DFT results

InB6As7 [Fmm2] by GFN1-xTB (tight binding) -> volume 17.6 Å³ per atom
Co3Ni2Ag [P-3m1] by rev-vdW-DF2 -> volume 11.8 Å³ per atom
γ-CuBr [F-43m], +3% biaxial strain in the (001) plane by r²SCAN -> volume 23.1 Å³ per atom; vs experiment: unstrained CuBr (F-43m): volume = 23.09 Å³/atom (diffraction)
SnSi7C8 [P3m1], (0001) plane strained biaxially by -1.6% by GGA-PBE -> volume 10.9 Å³ per atom
SnGeS2 [R-3m] by GGA-PBEsol -> volume 21.3 Å³ per atom
AlSb by WC -> volume 29.1 Å³ per atom; vs experiment: volume = 28.86 Å³/atom (diffraction)
Ga3Al3AsP5 [P1], pressure: 1 GPa by GGA-PBE -> volume 21.0 Å³ per atom
Hg2Zn2S3Se [P3m1] by GGA-PBEsol -> volume 23.0 Å³ per atom
SrZrO3 [Cmcm] by GGA-PBEsol -> volume 13.7 Å³ per atom; vs experiment: SrZrO3 (Pnma): volume = 13.79 Å³/atom (diffraction)
NaCaLaCl6 [P312] by PET-MAD-S 1.6 (machine-learned potential) -> volume 28.8 Å³ per atom
NbZr2N3 [P-3m1] by GGA-PBEsol -> volume 11.3 Å³ per atom
Cd3Hg3Be5ZnS12 [P31m], (0001) plane strained biaxially by -4.5% by GGA-PBE -> volume 19.2 Å³ per atom
CuZnO2 [P3m1] by MACE-MPA-0 (machine-learned potential) -> volume 12.1 Å³ per atom
Pb2SbI [P4/mmm] by PET-MAD-S 1.6 (machine-learned potential) -> volume 35.2 Å³ per atom
TiMoS2Te2 [P-6m2], (0001) plane strained biaxially by +1.5% by rev-vdW-DF2 -> volume 21.8 Å³ per atom
ZnSiO3 [Pnma] by MACE-MPA-0 (machine-learned potential) -> volume 8.6 Å³ per atom; vs experiment: ZnSiO3 (C2/c): volume = 11.05 Å³/atom (diffraction)
CdZnS2 [P-4m2], -1.5% strain applied along the [100] axis by MACE-MPA-0 (machine-learned potential) -> volume 22.9 Å³ per atom
K2BiAsSnS6 [P3], +2% biaxial strain in the (0001) plane by r²SCAN -> volume 28.0 Å³ per atom
PdNiSn2 [Pmc21], +3% strain applied along the [010] axis by GGA-PBEsol -> volume 17.9 Å³ per atom
HfTiO4 [P-421m], (001) plane strained biaxially by +2.4% by SevenNet-0 (machine-learned potential) -> volume 12.1 Å³ per atom
SnPtS4 [P2/m] by PET-OMat-S+D3(BJ) (machine-learned potential) -> volume 19.8 Å³ per atom
PbSiC2 [P-4m2] by DFT-LDA -> volume 13.6 Å³ per atom
hexagonal La2O2S [P-3m1], (11-20) plane strained biaxially by -1.2% by PET-OMat-S (machine-learned potential) -> volume 19.6 Å³ per atom; vs experiment: unstrained La2O2S (P-3m1): volume = 19.70 Å³/atom (diffraction)
Mg2ZnO3 [Pmmm] by MACE-MPA-0 (machine-learned potential) -> volume 9.8 Å³ per atom
Nb4As3P [Cm] by SevenNet-0 (machine-learned potential) -> volume 17.6 Å³ per atom
SnGeTi2O8 [P3], pressure: 1.5 GPa by r²SCAN -> volume 20.6 Å³ per atom
AgAl [R-3m] by CHGNet 0.3.0 (machine-learned potential) -> volume 17.1 Å³ per atom; vs experiment: volume = 17.18 Å³/atom (diffraction)
GaSc3O6 [R3] by MACE-MPA-0 (machine-learned potential) -> volume 11.5 Å³ per atom
TiNbCo6 [P-6m2] by r²SCAN (remark: doubtful) -> volume 11.7 Å³ per atom
TiNbMoSi6 [P2], (001) plane strained biaxially by +1.2% by GGA-PBEsol -> volume 14.1 Å³ per atom
brownmillerite Sr2In2O5 by SevenNet-l3i5 (machine-learned potential) -> volume 16.2 Å³ per atom; vs experiment: volume = 15.46 Å³/atom (diffraction)
AuInBr4 [C2/m] by PBE+D3(BJ) -> volume 29.4 Å³ per atom